Simulation summary

Within LDA (VWN), AlBN2 in P-6m2 is found to have a computed energy band gap of 2.32 eV.
Within GW (G0W0 from PBE), HfZrO4 in P-4m2 (+1% biaxial strain in the (110) plane) is found to have a computed energy band gap of 5.80 eV.
tetragonal Ca2Zr2Ni3O8 in I4/mmm, No. 139 (lattice fixed to that of Sr2Zr2Ni3O8) was studied in PBEsol, where its computed energy band gap equals 0.00 eV.
Within RPBE, tetragonal ScPb2BiO6 in P4/mmm, No. 123 is found to have a computed energy band gap of 0.00 eV.
Within PBE+D3, monoclinic SnGe2SiO8 in Pm, No. 6 (-4.5% uniaxial deformation along [010], cell otherwise fixed) is found to have a computed energy band gap of 2.27 eV.
monoclinic Al2B3N2P3 in Cm, No. 8 (+3% strain applied along the [010] axis) was studied in LDA, where its computed energy band gap equals 0.00 eV.
cubic ordered Mg0.75Cd0.25Te in P-43m, No. 215 (+2.25% shear deformation between [001] and [110]) was studied in r2SCAN, where its computed energy band gap equals 2.24 eV. Experiment gives Mg0.75Cd0.25Te (alloy, F-43m) a band gap of 2.8 eV (film).
Within HSE06, SrNiOTe in Cmcm is found to have a computed energy band gap of 0.00 eV.